First-principles data

SrMg$_{5}$As$_{4}$ (P$\bar{3}$m1) was studied in PET-OMat-S+D3(BJ) (machine-learned potential), where its shear modulus (Hill average) equals 32.12 GPa, its Young's modulus (Hill average) equals 80.64 GPa, its elastic constant C11 equals 99.77 GPa, its elastic constant C12 equals 43.94 GPa, its elastic constant C13 equals 29.51 GPa and its elastic constant C33 equals 91.48 GPa. Within PBEsol, Cs$_{2}$RbRhF$_{6}$ (R$\bar{3}$) is found to have a shear modulus (Hill average) of 8.21 GPa, a Young's modulus (Hill average) of 22.93 GPa, an elastic constant C11 of 45.07 GPa, an elastic constant C12 of 31.68 GPa, an elastic constant C13 of 33.41 GPa and an elastic constant C33 of 44.83 GPa. Within PET-OMat-S (machine-learned potential), LaYNiCu (Amm2) is found to have a shear modulus (Hill average) of 16.65 GPa, a Young's modulus (Hill average) of 45.63 GPa, a Poisson's ratio (Hill average) of 0.370, a longitudinal speed of sound in a polycrystal of 3.528 km/s, a transverse speed of sound in a polycrystal of 1.601 km/s and an elastic Debye temperature of 190.7 K. Within MACE-MPA-0 (machine-learned potential), IrNiCuAl (F$\bar{4}$3m) is found to have a shear modulus (Hill average) of 55.43 GPa, a Young's modulus (Hill average) of 152.1 GPa, an elastic constant C11 of 222.1 GPa, an elastic constant C12 of 185.2 GPa, an elastic constant C44 of 111.0 GPa and a Poisson's ratio (Hill average) of 0.372. Li$_{3}$Sr$_{3}$P$_{2}$Sb (P$\bar{6}$2m) was studied in PET-OMAD-S (machine-learned potential), where its shear modulus (Hill average) equals 30.39 GPa, its Young's modulus (Hill average) equals 72.90 GPa, its elastic constant C11 equals 68.13 GPa, its elastic constant C12 equals 20.34 GPa, its elastic constant C13 equals 23.72 GPa and its elastic constant C33 equals 97.82 GPa. Within PBEsol, CsIrO2 (R-3m) is found to have a shear modulus (Hill average) of 79.82 GPa, a Young's modulus (Hill average) of 198.9 GPa, an elastic constant C11 of 329.9 GPa, an elastic constant C12 of 77.30 GPa and an elastic constant C13 of 56.06 GPa. In4AlAs5 (Imm2) was studied in PBEsol, where its shear modulus (Hill average) equals 28.68 GPa, its Young's modulus (Hill average) equals 73.93 GPa, its Poisson's ratio (Hill average) equals 0.289, its Vickers hardness (empirical estimate) equals 4.331 GPa, its longitudinal speed of sound in a polycrystal equals 4.272 km/s and its transverse speed of sound in a polycrystal equals 2.328 km/s. Experimentally, MgO (Fm-3m) has a shear modulus of 130.8 GPa (periclase, 298 K), a Young's modulus of 310 GPa (at room temperature, on a single crystal), a C11 of 297.08 GPa (single crystal, 298 K), a C12 of 95.36 GPa (single crystal, 298 K), a C44 of 156.13 GPa (single crystal, 298 K) and a Poisson's ratio of 0.18 (295 K, Voigt-Reuss-Hill average of measured elastic constants). Within PBEsol, MgO (magnesium monoxide) (Fm$\bar{3}$m) is found to have a shear modulus (Hill average) of 127.7 GPa, a Young's modulus (Hill average) of 303.0 GPa, an elastic constant C11 of 300.5 GPa, an elastic constant C12 of 91.70 GPa, an elastic constant C44 of 146.0 GPa and a Poisson's ratio (Hill average) of 0.187. Within MACE-MPA-0 (machine-learned potential), CaAgCu (P4/nmm) is found to have a shear modulus (Hill average) of 18.77 GPa, a Young's modulus (Hill average) of 49.30 GPa, an elastic constant C11 of 60.70 GPa, an elastic constant C12 of 29.83 GPa, an elastic constant C13 of 38.34 GPa and an elastic constant C33 of 64.77 GPa. PbSiGe6 (I-4) was studied in SevenNet-l3i5 (machine-learned potential), where its shear modulus (Hill average) equals 22.84 GPa, its Young's modulus (Hill average) equals 60.44 GPa, its highest zone-centre vibration of the computed cell equals 321.9 cm⁻¹, its energy of mixing from PbGe3 and SiGe3 in the I-42d structure equals 13.10 meV/atom, its Poisson's ratio (Hill average) equals 0.323 and its longitudinal speed of sound in a polycrystal equals 3.978 km/s. La$_{2}$Mn$_{2}$O$_{3}$Te$_{2}$ (Immm) was studied in PET-OMat-S (machine-learned potential), where its shear modulus (Hill average) equals 32.10 GPa, its Young's modulus (Hill average) equals 82.80 GPa, its Poisson's ratio (Hill average) equals 0.290, its longitudinal speed of sound in a polycrystal equals 4.214 km/s, its transverse speed of sound in a polycrystal equals 2.293 km/s and its elastic Debye temperature equals 276.6 K. Within PET-MAD-S 1.6 (machine-learned potential), Sc$_{3}$Hf$_{2}$ZrIr$_{6}$ (C2/m) is found to have a shear modulus (Hill average) of 59.91 GPa, a Young's modulus (Hill average) of 160.7 GPa, a highest zone-centre vibration of the computed cell of 259.0 cm⁻¹, an energy of mixing from ScHfIr2 and ScZrIr2 in the Cmmm structure of -0.245 meV/atom, a Poisson's ratio (Hill average) of 0.341 and a longitudinal speed of sound in a polycrystal of 4.212 km/s. Within LDA, rock salt strontium monoselenide is found to have a shear modulus (Hill average) of 31.44 GPa, a Young's modulus (Hill average) of 78.01 GPa, an elastic constant C11 of 120.0 GPa, an elastic constant C12 of 15.16 GPa, an elastic constant C44 of 22.05 GPa and a highest zone-centre vibration of the computed cell of 157.2 cm⁻¹. Within SevenNet-l3i5 (machine-learned potential), BaSr2TiSn2O9 (P3m1) is found to have a shear modulus (Hill average) of 87.76 GPa, a Young's modulus (Hill average) of 220.2 GPa, a highest zone-centre vibration of the computed cell of 759.2 cm⁻¹, a Poisson's ratio (Hill average) of 0.254, a longitudinal speed of sound in a polycrystal of 6.645 km/s and a transverse speed of sound in a polycrystal of 3.814 km/s. NiGeO$_{3}$ (R$\bar{3}$) was studied in rigid-ion Morse (force field), where its shear modulus (Hill average) equals 97.31 GPa, its Young's modulus (Hill average) equals 251.2 GPa, its elastic constant C11 equals 394.7 GPa, its elastic constant C12 equals 153.1 GPa, its elastic constant C13 equals 98.46 GPa and its elastic constant C33 equals 328.0 GPa. Ga5AlSb6 (C222) was studied in PET-OMat-S (machine-learned potential), where its shear modulus (Hill average) equals 30.33 GPa, its Young's modulus (Hill average) equals 74.78 GPa, its Poisson's ratio (Hill average) equals 0.233, its Vickers hardness (empirical estimate) equals 4.580 GPa, its longitudinal speed of sound in a polycrystal equals 4.135 km/s and its transverse speed of sound in a polycrystal equals 2.441 km/s. ScZrRhCu (F$\bar{4}$3m) was studied in PET-OMAD-S (machine-learned potential), where its shear modulus (Hill average) equals 40.27 GPa, its Young's modulus (Hill average) equals 109.5 GPa, its elastic constant C11 equals 170.6 GPa, its elastic constant C12 equals 109.6 GPa, its elastic constant C44 equals 48.48 GPa and its Poisson's ratio (Hill average) equals 0.359. La2ZnNiSb2 (P-6m2) was studied in PET-OMat-S (machine-learned potential), where its shear modulus (Hill average) equals 36.95 GPa, its Young's modulus (Hill average) equals 94.67 GPa, its elastic constant C11 equals 122.1 GPa, its elastic constant C12 equals 63.23 GPa, its elastic constant C13 equals 46.11 GPa and its elastic constant C33 equals 100.8 GPa. Within MACE-MPA-0 (machine-learned potential), SrAlGaB$_{2}$O$_{7}$ (R3) is found to have a shear modulus (Hill average) of 27.34 GPa, a Young's modulus (Hill average) of 74.35 GPa, a highest zone-centre vibration of the computed cell of 1234 cm⁻¹, a Poisson's ratio (Hill average) of 0.360, a longitudinal speed of sound in a polycrystal of 6.462 km/s and a transverse speed of sound in a polycrystal of 3.023 km/s. Nb$_{2}$MoPt (P4/mmm) was studied in MACE-MPA-0 (machine-learned potential), where its shear modulus (Hill average) equals 61.77 GPa, its Young's modulus (Hill average) equals 168.9 GPa, its elastic constant C11 equals 317.6 GPa, its elastic constant C12 equals 189.8 GPa, its elastic constant C13 equals 162.4 GPa and its elastic constant C33 equals 262.4 GPa. PbSWO$_{6}$ (P3) was studied in PBEsol, where its shear modulus (Hill average) equals 22.66 GPa, its Young's modulus (Hill average) equals 57.97 GPa, its elastic constant C11 equals 91.79 GPa, its elastic constant C12 equals 39.87 GPa and its elastic constant C13 equals 29.40 GPa. Within PET-OMAD-S (machine-learned potential), VWCr2 (Fm-3m) is found to have a shear modulus (Hill average) of 89.16 GPa, a Young's modulus (Hill average) of 238.2 GPa, an elastic constant C11 of 416.1 GPa, an elastic constant C12 of 155.4 GPa, an elastic constant C44 of 68.85 GPa and a Poisson's ratio (Hill average) of 0.336. ZnSc$_{2}$Hf (P4/mmm) was studied in PET-MAD-S 1.6 (machine-learned potential), where its shear modulus (Hill average) equals 38.94 GPa, its Young's modulus (Hill average) equals 98.39 GPa, its elastic constant C11 equals 119.6 GPa, its elastic constant C12 equals 36.85 GPa, its elastic constant C13 equals 52.50 GPa and its elastic constant C33 equals 101.1 GPa. Within PBEsol, CsVS$_{3}$ (C222$_{1}$) is found to have a shear modulus (Hill average) of 13.16 GPa, a Young's modulus (Hill average) of 33.08 GPa, a Poisson's ratio (Hill average) of 0.257, a longitudinal speed of sound in a polycrystal of 3.272 km/s, a transverse speed of sound in a polycrystal of 1.871 km/s and an elastic Debye temperature of 212.4 K. Within PET-OMAD-S (machine-learned potential), Zr2Ti2SiGe (Imma) is found to have a shear modulus (Hill average) of 56.32 GPa, a Young's modulus (Hill average) of 146.2 GPa, a highest zone-centre vibration of the computed cell of 336.7 cm⁻¹, an energy of mixing from ZrTiSi and ZrTiGe in the P4/nmm structure of 0.089 meV/atom, a Poisson's ratio (Hill average) of 0.298 and a longitudinal speed of sound in a polycrystal of 5.706 km/s. Ag2HgSnSe2Te2 (Fmm2) was studied in PET-OMAD-S (machine-learned potential), where its shear modulus (Hill average) equals 11.70 GPa, its Young's modulus (Hill average) equals 32.32 GPa, its Poisson's ratio (Hill average) equals 0.382, its longitudinal speed of sound in a polycrystal equals 3.057 km/s, its transverse speed of sound in a polycrystal equals 1.337 km/s and its elastic Debye temperature equals 144.5 K. MgTaCu$_{2}$ (Pmmm) was studied in PET-MAD-S 1.6 (machine-learned potential), where its shear modulus (Hill average) equals 47.36 GPa, its Young's modulus (Hill average) equals 124.4 GPa, its Poisson's ratio (Hill average) equals 0.313, its longitudinal speed of sound in a polycrystal equals 4.309 km/s, its transverse speed of sound in a polycrystal equals 2.249 km/s and its elastic Debye temperature equals 305.6 K. BaCd$_{2}$C$_{3}$N$_{6}$ (C2/m) was studied in PET-OMAD-S (machine-learned potential), where its shear modulus (Hill average) equals 20.81 GPa, its Young's modulus (Hill average) equals 57.15 GPa, its highest zone-centre vibration of the computed cell equals 2021 cm⁻¹, its energy of mixing from CdCN2 and BaCN2 in the R-3m structure equals 6.922 meV/atom, its Poisson's ratio (Hill average) equals 0.373 and its longitudinal speed of sound in a polycrystal equals 4.774 km/s. Within BLYP, RbKNaAs (P63mc) is found to have a shear modulus (Hill average) of 6.33 GPa, a Young's modulus (Hill average) of 15.80 GPa, an elastic constant C11 of 25.80 GPa, an elastic constant C12 of 10.76 GPa, an elastic constant C13 of 7.41 GPa and an elastic constant C33 of 8.55 GPa. HfMoC (Fmmm) was studied in PET-OMat-S (machine-learned potential), where its shear modulus (Hill average) equals 94.59 GPa, its Young's modulus (Hill average) equals 249.3 GPa, its Poisson's ratio (Hill average) equals 0.318, its longitudinal speed of sound in a polycrystal equals 5.405 km/s, its transverse speed of sound in a polycrystal equals 2.794 km/s and its elastic Debye temperature equals 395.2 K. TiCu$_{5}$ (Cmmm) was studied in EAM (force field) (remark: doubtful: it relaxed to a cell whose proportions differ from the given one's by over 8%), where its shear modulus (Hill average) equals 24.45 GPa, its Young's modulus (Hill average) equals 64.94 GPa, its Poisson's ratio (Hill average) equals 0.328, its longitudinal speed of sound in a polycrystal equals 3.512 km/s, its transverse speed of sound in a polycrystal equals 1.777 km/s and its elastic Debye temperature equals 251.8 K. Within PBEsol, ZnHfO$_{3}$ (R$\bar{3}$) is found to have a shear modulus (Hill average) of 39.82 GPa, a Young's modulus (Hill average) of 110.8 GPa, an elastic constant C11 of 298.6 GPa, an elastic constant C12 of 167.6 GPa and an elastic constant C13 of 101.2 GPa.